First-principles data

r²SCAN predicts that Pt3Ni4 in C2/m (spins ferromagnetic) has a net magnetic moment μ of 0.63 μB/atom.

r²SCAN gives Re$_2$CoGa in Fm$\bar{3}$m (lattice fixed to that of Fe$_2$CoGa) a net magnetic moment μ of 0.32 μB/atom.

vdW-DF-C09 predicts that MnB2VO6 in R-3 (+2.25% shear strain between [11-20] and [1-100]) has a net magnetic moment μ of 0.60 μB/atom.

GGA-PBE predicts that IrNiSi in Pnma has a net magnetic moment μ of 0.00 μB/atom.

optB86b-vdW predicts that PtNi$_2$ in Immm (ε_[100] = -1%, uniaxial) has a net magnetic moment μ of 0.55 μB/atom.

GGA-PBE predicts that MnPtNi$_6$ in P4/mmm has a net magnetic moment μ of 0.85 μB/atom.

r²SCAN predicts that FeCo$_4$Ni in P3m1 has a net magnetic moment μ of 1.70 μB/atom.

revTPSS predicts that BiVN$_2$F$_2$ in Cmmm (+6.75% [001]/[100] shear strain) has a net magnetic moment μ of 0.20 μB/atom.

vdW-DF-cx gives FeSi-type manganese monosilicide ((001) biaxial strain, ε = -1.5%) a net magnetic moment μ of 0.46 μB/atom. As measured, unstrained MnSi (cubic B20, P213) has a saturation moment per atom of 0.2 μB (single crystal, SQUID magnetometry).

GGA-PBE gives Ni in Fm-3m a net magnetic moment μ of 0.64 μB/atom. Experimentally, it has a saturation moment per atom of 0.61 μB (fcc, 298 K).

GGA-PBEsol gives MnPtAs in F-43m a net magnetic moment μ of 1.34 μB/atom.

GGA-PBE predicts that CrNb$_3$N$_4$ in R$\bar{3}$m (remark: doubtful) has a net magnetic moment μ of 0.29 μB/atom.